First-principles data

* TiAgCuAl (P4mm): DFT (r2SCAN) resistivity at 300 K 17.0 μΩ cm
* hcp Mg (P63/mmc): DFT (r2SCAN) resistivity at 300 K 4.1 μΩ cm [experimental value: resistivity = 4.46 μΩ cm (hcp, 273 to 293 K)]
* L11 PtCu, under an applied pressure of 5 GPa: DFT (PBEsol) resistivity at 300 K 3.0 μΩ cm
* trigonal AuPd2In (No. 164), at the lattice parameters of AuAg2In: DFT (PBEsol) resistivity at 300 K 13.4 μΩ cm
* NiAs-type NiTe (P63/mmc): DFT (PBEsol) resistivity at 300 K 15.8 μΩ cm
* hexagonal VNbN2 (No. 187): DFT (r2SCAN) resistivity at 300 K 22.2 μΩ cm
* K (Im-3m), +2% uniaxial strain along [110], other dimensions held: DFT (r2SCAN) resistivity at 300 K 3.8 μΩ cm [experimental value: unstrained K (bcc, Im-3m): resistivity = 7 μΩ cm]
* AlB2-type tantalum diboride (No. 191), uniaxially strained by -2.4% along [11-20]: DFT (r2SCAN) resistivity at 300 K 11.7 μΩ cm [experimental value: unstrained TaB2 (P6/mmm): resistivity = 14 μΩ cm (295 K, handbook value)]